Simulation summary

monoclinic Pb3S2Cl2 (No. 12) was studied in optB86b-vdW, where its ΔE_f equals -0.84 eV per atom.

Within AMSET without the carriers' screening of phonons (r²SCAN's bands fitted to HSE06's, with spin-orbit coupling), Li2HgSnTe4 (I-42m) is found to have an AMSET thermopower at n = 10¹⁹ cm⁻³ and T = 900 K of -323 uV/K, a polar optical phonon scattering rate of electrons in the pure crystal at 900 K of 169.9 per ps and a fraction of electron scattering due to polar phonons in the pure crystal at 900 K of 93 %.

Within r²SCAN, CsCl-type magnesia is found to have a magnetic moment per atom of 0.00 μB/atom.

The (211) surface of Th4AlGe (I422) was studied in r²SCAN+rVV10, where its surface energy γ equals 1.45 J/m^2.

Within HSE06, on the structure from r²SCANh, NaMg3(HAsO4)2(AsO4) (C2/c) is found to have an optical dielectric constant ε_∞ calculated with HSE06 of 2.74.

Within HSE06, trigonal Sn2Sb2Se5 (No. 164) is found to have a calculated energy band gap of 0.21 eV.

orthorhombic MnIr2 (No. 71) was studied in r²SCAN, where its shear modulus μ equals 146 GPa and its Young modulus equals 367 GPa.

Within r²SCAN, orthorhombic CuIn3P2S2 (No. 42) is found to have a crystal density of 4.71 g cm⁻³, an energy relative to competing phases of 18 meV per atom and a cohesive energy (E_coh) of 3.46 eV per atom.

Within isotropic Eliashberg theory in r²SCAN, orthorhombic Er3Cu2Ga3 (No. 63) is found to have an isotropic Migdal–Eliashberg critical temperature of 0.2 K.

Within r²SCAN+rVV10, cubic potassium hexafluorogallate (K3GaF6) (No. 225) is found to have a shear modulus μ of 10 GPa and a Young modulus of 29 GPa.

A (121)-oriented surface of olivine-type CaMnGeO4 was studied in r²SCAN+U, where its surface energy γ equals 1.10 J/m^2.

Sr4Pd5ZnP6 (Immm) was studied in r²SCAN, where its ΔE_f equals -0.95 eV per atom.

Within Boltzmann equation in r²SCAN, with Te's mass set to 32.1, sulvanite Cu3NbTe4 (temperature: 300, mass of: Te, mass: 32.1) is found to have an off-diagonal share of the phonon thermal conductivity at 300 K from r2SCAN Boltzmann transport with one atomic species assigned a different mass of 0.65 %, a Γ_4ph/Γ_total of heat-carrying phonons at 300 K (r2SCAN, BTE, mass of one element changed) of 14.0 %, a mean free path Λ_50 at which the normalized cumulative κ_lat reaches 0.5 (r²SCAN BTE, one element's mass modified, T = 300 K) of 148.3 nm, a lattice thermal conductivity along the a axis at 300 K from the Boltzmann transport equation in r2SCAN with the atomic mass of one element changed of 9.45 W/(m K), a b-axis lattice thermal conductivity at 300 K (BTE, r2SCAN) with the atomic mass of one element changed of 9.45 W/(m K) and a r²SCAN Boltzmann transport lattice thermal conductivity κ_lat along c at 300 K with an artificial mass for one element of 9.45 W/(m K).

Sc8GaS4 (I4/m) was studied in r²SCAN, where its shear modulus μ equals 47 GPa and its Young modulus equals 118 GPa.

Within r²SCAN, WC-type vanadium mononitride (No. 187) is found to have a ΔE_f of -1.36 eV per atom. Experiment gives VN (Fm-3m) a formation enthalpy of -217.1 kJ/mol, or -1.125 eV/atom (combustion calorimetry).

BiSbS3 (Pnma) was studied in HSE06+D3, where its magnetic moment per atom equals 0.00 μB/atom.

orthorhombic La2Rh (No. 62) (spin-orbit: if heavy) was studied in r²SCAN, where its Allen-Dynes logarithmic average frequency ω_ln (r2SCAN, any SOC correction included) equals 7.2 meV, its clean-limit London penetration depth (r2SCAN, with any spin-orbit correction) equals 91 nm, its clean-limit coherence length (r2SCAN, with any SOC correction) equals 106 nm, its relative spread of the superconducting gap over the Fermi surface (r2SCAN, with any SOC correction) equals 24 % and its λ⟨ω²⟩ (r2SCAN, with any SOC correction) equals 61 meV².

rhombohedral GdInSe2 (No. 166) was studied in Boltzmann equation in r²SCAN, where its mean relative phonon linewidth at 300 K (BTE, r2SCAN) equals 15.29 %.

A (100)-oriented surface of orthorhombic Ca5Al2Bi6 (No. 55) was studied in r²SCAN+rVV10, where its surface energy γ equals 0.67 J/m^2.

orthorhombic Au3AsTe4 (No. 31) was studied in r²SCAN+rVV10, where its ΔE_f equals 0.07 eV per atom.

AcHf2N3 (P-3m1) was studied in r²SCAN, where its crystal density equals 12.35 g cm⁻³, its energy relative to competing phases equals 28 meV per atom, its cohesive energy (E_coh) equals 6.79 eV per atom and its total density of states (TDOS) at E_F equals 0.21 per eV per atom.

Within r²SCAN+rVV10, Li3AgGe (Cmcm) is found to have a shear modulus μ of 23 GPa and a Young modulus of 60 GPa.

A (101)-oriented surface of tetragonal NaCu2PSe4 (No. 121) was studied in r²SCAN (remark: may be polar), where its surface energy γ equals 0.38 J/m^2.

Cu7Ge (Fm-3m) was studied in r²SCAN, for the best-conducting or the mean polarisation, where its energy of the lowest-lying plasmon mode for the most conducting or the mean polarization equals 12.12 eV.